Simulation summary

MgPo (F-43m); DFT-r2SCAN; bulk modulus 32 GPa
rhombohedral COSe (#160); rev-vdW-DF2; bulk modulus 6 GPa
tetragonal Co4PtAl5 (#123); SevenNet-l3i5 (machine-learned potential); bulk modulus 184 GPa
trigonal BaBiSbO6 (#149); DFT-PBEsol; bulk modulus 84 GPa
RuRhCo2Al4 (I4/mmm); DFT-r2SCAN; bulk modulus 207 GPa
rhombohedral LaYSbAs (#160); DFT-r2SCAN; bulk modulus 66 GPa
CdZnS2 (P4/mmm), on the lattice of CdZnSe2; DFT-PBEsol; bulk modulus 45 GPa
cubic ZrPdPb (#216), at the lattice parameters of TiPdPb; DFT-r2SCAN; bulk modulus 171 GPa
rhombohedral TlBiS2 (#160); PET-OMat-S (machine-learned potential); bulk modulus 33 GPa [experimental value: TlBiS2 (R-3m): bulk modulus 37.6 GPa]
trigonal Hf6AlGaN (#156); PET-OMat-S (machine-learned potential); bulk modulus 127 GPa
Mg4Te2I3Br (Cm); r2SCAN+D3(BJ); bulk modulus 23 GPa
Ni4Au2Ag3 (C2/m); PET-OMat-S (machine-learned potential); bulk modulus 138 GPa
tetragonal Cr2NiAu (#123); DFT (LDA); bulk modulus 216 GPa
cubic CrMn2Co (#225); MEAM (force field); bulk modulus 166 GPa
monoclinic Bi2YS4Cl (#12); PET-OMAD-S (machine-learned potential); bulk modulus 52 GPa
tetragonal Ca2Ir4ZnSi3 (#115), at the lattice parameters of Ca2Ir4ZnGe3; DFT-r2SCAN; bulk modulus 124 GPa